DFT results

| Crystal | Symmetry | Method | Result | experimental value |
|---|---|---|---|---|
| Ru2Lu3Ge3 | Cmcm | DFT (r2SCAN) | ΔEf -0.82 eV atom⁻¹ | - |
| Co3AsO8 | C2/m | r2SCAN+U | volume per atom 10.3 Å³ per atom | - |
| In2Rh3Ba | P6/mmm | DFT (r2SCAN) | shear modulus 52 GPa; E-modulus 134 GPa | - |
| LuLaSe3 | Cmcm | r2SCAN+rVV10 | volume per atom 26.5 Å³ per atom | - |
| scheelite-type strontium chromate | - | DFT (PBE) | volume per atom 14.3 Å³ per atom | SrCrO4 (P21/c): volume = 14.26 Å³/atom (diffraction) |
| MoCuCl4 | P2_1/c | r2SCAN+U+rVV10 | volume per atom 22.0 Å³ per atom | - |
| Ni3Na2O6 | C2/m | r2SCAN+U | theoretical density 4.63 g/cm3 | - |
| YLiRb2H6 | Fm-3m | DFT (PBE) | net magnetic moment μ 0.00 μB/atom | - |